With r2SCAN, we obtain for manganese pyrovanadate [C2/c] (remark: doubtful) a hole mass (harmonic mean over directions) of 1.151 m_e.
With MACE-MPA-0 (machine-learned potential), we obtain for Ag<sub>3</sub>As<sub>2</sub>O<sub>8</sub>Sc [C2/m] a formation energy of -1.44 eV/atom.
With PBEsol, we obtain for an atomically thin sheet of MgSSeSn (remark: doubtful) an ionization potential of 5.71 eV.
Calculations on In3Y4BN8 [P3m1] (at 2.5 GPa) with HSE06 yield a volume of 15.5 Å³/atom.
Calculations on SrAu4Sn [F-43m] with r2SCAN yield a volume of 21.5 Å³/atom.
Calculations on ZrSe3 [Cmcm] (-3% biaxial strain in the (010) plane) with optB88-vdW yield a density of states within about 0.2 eV of the Fermi level of 0.088 states/eV per atom.
With r2SCAN+rVV10, we obtain for CuMoP<sub>2</sub>Se<sub>6</sub> [C2] a calculated band gap of 0.48 eV.
Calculations on Co<sub>3</sub>Cu<sub>5</sub>Pt<sub>4</sub> [P3m1] with HSE06 (remark: doubtful: the cell isn't fully relaxed) yield a volume of 13.4 Å³/atom.
Calculations on In<sub>5</sub>Sn<sub>3</sub> [P4/mmm] with PET-OMAD-S (machine-learned potential) (remark: doubtful: it relaxed to a cell whose proportions differ from the given one's by over 8%) yield an elastic constant C44 of 16.10 GPa, a Poisson's ratio (Hill average) of 0.436, a longitudinal speed of sound in a polycrystal of 2.643 km/s, a transverse speed of sound in a polycrystal of 0.887 km/s and an elastic Debye temperature of 101.5 K.
Calculations on Ag<sub>2</sub>Al<sub>6</sub>CuNi [Amm2] with PET-OMat-S (machine-learned potential) yield a lowest optical phonon at the zone centre (negative if imaginary) of -85.57 cm⁻¹.
With rVV10, we obtain for Si2HCl5 [P21/c] a hole mass (harmonic mean over directions) of 2.634 m_e.
With MVS, we obtain for CuF<sub>6</sub>Li<sub>3</sub> [R3] a largest spin moment on one atom of 1.166 μB.
Calculations on AlNiPd<sub>3</sub>Sn [P-6m2] with PET-OMat-S (machine-learned potential) yield an elastic constant C44 of 11.03 GPa and a Poisson's ratio (Hill average) of 0.408.
When Bi2S3 (orthorhombic, Pnma) at ambient pressure is measured, the band gap is 1.3 eV. With PBEsol+D3, we obtain for orthorhombic bismuth sulfide (at a pressure of 2 GPa) a calculated band gap of 1.11 eV.
With PBEsol, we obtain for BiInPd<sub>4</sub>Sb<sub>2</sub> [Cc] a density of states within about 0.4 eV of the Fermi level of 0.470 states/eV per atom and an energy relative to the Imm2 order of -10.57 meV/atom.
Calculations on Zn4Cd6SeSTe8 [P1] (-0.5% biaxial strain in the (001) plane) with sX-LDA yield a calculated smallest direct gap of 1.322 eV.